DFT results

We ran PET-OMat-S (machine-learned potential) on Ni$_3$ZnAg$_2$Cu$_9$ (Cm) and found that its enthalpy of formation is 0.06 eV/atom. When Mn$_3$Co$_5$Pd$_2$ (P3m1) is calculated with r2SCAN, the enthalpy of formation is 0.06 eV/atom. We ran MACE-MPA-0 (machine-learned potential) on Al (R$\bar{3}$m) and found that its average volume per atom is 23.5 Å^3/atom. Experiment gives Al (Fm-3m) a volume of 16.41 Å³/atom (diffraction). We ran r2SCAN on Zr$_2$MnSi$_2$ (C2/m) and found that its Debye temperature from elastic constants is 520.8 K. When Cu2HgSSe3Sn (#8) (ε_[001] = -0.5%, uniaxial) is calculated with r2SCANh, the calculated E$_g$^dir is 0.349 eV. When C$_6$Br$_4$S$_4$ (P2$_1$/c) is calculated with r2SCAN+D3(BJ), the harmonic average of the effective mass of holes over crystal directions is 1.265 m₀. We ran r2SCAN on RaNiCl$_6$ (R$\bar{3}$m) (on the lattice of RaPdCl6) and found that its elastic stiffness coefficient c$_{33}$ is 62.13 GPa, its elastic stiffness coefficient c$_{44}$ is 8.77 GPa, its VRH Poisson's ratio is 0.316, its v$_L$ (polycrystal) is 2.735 km/s, its transverse sound velocity v$_t$ of the polycrystalline aggregate is 1.418 km/s and its Debye temperature from elastic constants is 158.6 K. We ran r2SCAN on TiNi2Ga (P4/mmm) and found that its electronic density of states near the Fermi level (within about 0.2 eV) is 0.738 states/eV per atom and its avg. Fermi velocity v$_F$ is 2.904 10⁵ m/s.